Computed values

formula, symmetry, experimental value, method, remark, E_form [eV atom⁻¹]
CdZn₃Se₄, Pmm2, -, r2SCAN meta-GGA, -, -0.8
rock-salt InSe, Fm-3m, "InSe (phase not stated): formation enthalpy -28 kcal/mol, or -0.607 eV/atom (298 K)", OFR2, -, -0.5
K₂AgOBr, P4/mmm, -, GAM, -, -1.1
VSTe, R-3m, -, vdW-DF-cx, doubtful: it includes the strain energy of another functional's geometry, -0.8
In₂Al₂NAs₃, Amm2, -, DFT-LDA, -, -0.3
AgScSiSe₄, I-4, -, r2SCAN meta-GGA, -, -0.9
Cd₅Se₄Te, C2/m, -, DFT (PBEsol), -, -0.4
SrRhGe3, I4mm, -, HSE06 hybrid DFT, -, -0.6
ZrHfS₃Te, P3m1, -, HSE06 hybrid DFT, doubtful: it includes the strain energy of another functional's geometry, -1.6
CoAlCu, I4mm, -, DFT (PBEsol), -, -0.2
ScRhCu₂, P4/mmm, -, DFT-LDA, -, -0.5
Pt2Ag2Zn, I4/mmm, -, HSE06 hybrid DFT, -, -0.3
MgGa2SnN4, I-42m, -, WC, -, -0.4
Pb3CdSe2Te2, R3m, -, mBEEF, doubtful: it includes the strain energy of another functional's geometry, -0.4
Al₃As₂Sb, P3m1, -, SCAN, -, -0.4
Ga₂AlN₃, C222₁, -, r2SCAN+D4+SOC, doubtful: it includes the strain energy of another functional's geometry, -1.0
K₆Ag₂IBr₃, C2, -, WC, doubtful: it includes the strain energy of another functional's geometry, -1.1
Pb₅GeSe₆, C2/m, -, MACE-MPA-0 (machine-learned potential), -, -0.5
Ag2ZnGeTe4, I-4, -, PET-OMat-S (machine-learned potential), -, -0.2
Y₂CoPdC, P4/mmm, -, HSE06 hybrid DFT, -, -0.5
Mg₂Ta₂O₇, Fd-3m, -, r2SCAN+D3(BJ)-ATM, -, -2.9
Cs₆Au₄BrCl, I4/mmm, -, r2SCAN+SOC, -, -0.9
LiAgHgSiSe₃Te, P1, -, DFT (PBEsol), -, -0.4
Pb₄SSe₂Te, R3m, -, r2SCAN+SOC, doubtful: it includes the strain energy of another functional's geometry, -0.5
Ga₃AlN₃P, R3m, -, r2SCAN meta-GGA, -, -0.6
Nb₂Mo₄IrGa, Pm, -, DFT (PBEsol), -, -0.2
BaCd₂C₃N₆, C2/m, -, DFT-LDA, doubtful: it includes the strain energy of another functional's geometry, -0.3
Hf₃In₂Al, P4/mmm, -, AM05, -, -0.3
GaSb6P2As5, R3m, -, DFT (PBEsol), -, 0.2
SrHfO₃, R-3c, "SrHfO3 (Pnma): formation enthalpy -1784 kJ/mol (298 K, Kubaschewski's thermochemical tables)", DFT (PBEsol), -, -3.4
Sc3Pd2Cu, P4/mmm, -, PET-OMat-S (machine-learned potential), -, -0.7
KCd₂InTe₂Se₂, Fmm2, -, MS1, -, -0.6